Calculated properties

Mg$_2$O$_3$Zn [Immm] (+2.4% shear strain between [010] and [100]) was studied in PBEsol, where its calculated smallest direct gap equals 3.428 eV. BeLiP [R$\bar{3}$m] was studied in evGW@r2SCAN, where its calculated smallest direct gap equals 3.503 eV. AlIn$_2$N$_4$Sc [Cmmm] was studied in HSE06, where its calculated smallest direct gap equals 2.145 eV. Within DD-RSH-CAM, S$_2$Si [P4$_2$/nmc] is found to have a calculated smallest direct gap of 3.511 eV. α-N$_4$Si$_3$ was studied in HSE06, where its calculated smallest direct gap equals 6.203 eV. In the lab, it shows an optical gap of 5.6 eV (powder, diffuse reflectance edge). Within HSEsol+SOC, LuNbO$_4$ [P2/c] is found to have a calculated smallest direct gap of 5.163 eV. Within HSE06+D3(BJ), HfO$_6$TiZr [P3m1] is found to have a calculated smallest direct gap of 3.992 eV and a hole mass (harmonic mean over directions) of 3.551 m_e. 10H-SZn [P6$_3$mc] (+0.75% biaxial strain in the (11-20) plane) was studied in GLLB-SC, where its calculated smallest direct gap equals 3.545 eV. In the lab, unstrained SZn (zinc blende, F-43m) shows a band gap of 3.7 eV. GaN (+3% biaxial strain in the (10-10) plane) was studied in PBE0, where its calculated smallest direct gap equals 3.374 eV, its energy relative to the unstrained cell equals 25.09 meV/atom and its mean in-plane stress, positive in tension equals 11.41 GPa. As measured, unstrained GaN (wurtzite, P63mc) has a band gap of 3.4 eV (optical). Na3HF2 [Immm] (-1.6% uniaxial strain along [001]) was studied in PBEsol, where its calculated smallest direct gap equals 5.287 eV. Within DD-r2SCANH, Hf$_2$SSe$_5$Zr [Cm] is found to have a calculated smallest direct gap of 2.129 eV. Co$_2$ILiO$_6$ [R3] was studied in mTASK, where its calculated smallest direct gap equals 1.318 eV. LuInSe2 [Cm] was studied in r2SCAN0, where its calculated smallest direct gap equals 3.197 eV. Within DSH, AlK$_3$P$_2$ [Ibam] (+2.4% biaxial strain in the (001) plane) is found to have a calculated smallest direct gap of 1.847 eV. Ni2In-type CaF$_2$ was studied in HSE06, where its calculated smallest direct gap equals 8.321 eV. In the lab, CaF2 (Fm-3m) shows a smallest direct gap of 12.1 eV (far-UV reflectance). Sr2LaNbO6 [C2/m] (on the lattice of Ba2LaNbO6) was studied in HISS, where its calculated smallest direct gap equals 5.408 eV.